With r2SCAN+SOC, we obtain for AcSBr (P4/nmm, tetragonal) a calculated smallest valence-to-conduction band gap at the same k-point of 3.913 eV.
Calculations on Cd2Zn3STe4 (R3m, rhombohedral) with hybrid DFT (HSE06) yield a calculated smallest valence-to-conduction band gap at the same k-point of 1.057 eV and a hole effective mass (harmonic mean over directions) of 0.276 m0.
Calculations on Hg2Cd2SeTe3 (Fmm2) with evGW0@r2SCAN yield a calculated smallest valence-to-conduction band gap at the same k-point of 0.479 eV.
With DFT (LDA), we obtain for Ca2PtO4 (Cmmm, orthorhombic) a calculated smallest valence-to-conduction band gap at the same k-point of 1.554 eV.
With hybrid DFT (HSE06), we obtain for LiGaS2 (I-42d) a calculated smallest valence-to-conduction band gap at the same k-point of 4.196 eV. In the lab, LiGaS2 (Pna21) shows an optical gap of 4.02 eV (at 80 K, from a Tauc plot of absorption, on a single crystal).
Calculations on RbAgPbF6 (P312, trigonal) with optB88-vdW (remark: doubtful: it relaxed to a cell whose proportions differ from the given one's by over 8%) yield a calculated smallest valence-to-conduction band gap at the same k-point of 0.648 eV.
Calculations on YSc2AlN4 (Cmmm) (+2.4% biaxial strain in the (010) plane) with r2SCANh yield a calculated smallest valence-to-conduction band gap at the same k-point of 1.276 eV.
With WC, we obtain for C40 CrSi2 (P6_222, hexagonal) (+4.5% [11-20] uniaxial strain, lateral dimensions fixed) a calculated smallest valence-to-conduction band gap at the same k-point of 0.443 eV. When unstrained CrSi2 (P6222) is measured, the smallest direct gap is 0.67 eV (optical absorption).